Computed values

SbSn2 [P2] by DFT (PBEsol) -> lattice constant a 3.155 Å, lattice constant b 25.05 Å, lattice constant c 4.425 Å, density 7.273 g/cm³, mean distance to the nearest neighbour 3.040 Å, β of the conventional cell 110.3 °
Mg<sub>2</sub>SnBr<sub>6</sub> [C2/m] by PET-OMat-S+D3(BJ) (machine-learned potential) -> volume 28.9 Å³/atom
Ge2Sc2Se5 [P-3m1] by DFT (r2SCAN) (remark: doubtful: it includes the strain energy of another functional's geometry) -> energy of formation -1.10 eV/atom
epsilon-iron, (11-20) face, 7.3 Å thick film by DFT (PBE) (remark: doubtful) -> calculated band gap 0.00 eV; vs lab value: bulk Fe (Im-3m): band gap = 0 eV (a metal, no gap)
Ta<sub>2</sub>PdS<sub>6</sub>, W on the Ta site in a sheet, x_W = 25% by DFT (PBE) -> density of states within about 0.4 eV of the Fermi level 0.180 states/eV per atom
PdPb<sub>2</sub> [I4/mcm], (100) face, 10.5 Å thick film by DFT (PBE) -> mean distance to the nearest neighbour 2.876 Å, distance between the film's outermost nuclei 9.278 Å, shortest distance between two atoms 2.831 Å
carbon dioxide [P3<sub>1</sub>21], (0001) face, 6.1 Å thick film by DFT (r2SCAN) (remark: doubtful: it includes the strain energy of another functional's geometry) -> surface energy -0.80 J/m2
chalcopyrite BeSnAs<sub>2</sub>, (110) face, 11.9 Å thick film by RPBE (remark: doubtful: it includes the strain energy of another functional's geometry) -> surface energy 0.69 J/m2
silver bismuth sulfide [R-3m], (11-20) face, 6.2 Å thick film by DFT (PBEsol) -> electron affinity 4.51 eV
Ga<sub>2</sub>AlP<sub>3</sub> [P3m1], Sn on the Ga site (site 1 of 2), on 1 of 8 sublattice sites by SCAN (remark: doubtful: it includes the strain energy of another functional's geometry) -> substitution energy 2.04 eV
rock salt zirconium nitride [Fm-3m] by vdW-DF-cx -> density of states within about 0.4 eV of the Fermi level 0.324 states/eV per atom
Re<sub>2</sub>AlB<sub>2</sub> [Cmmm], neutral missing B atom, 25-atom simulation cell by DFT (r2SCAN) -> largest shift of a host atom 0.110 Å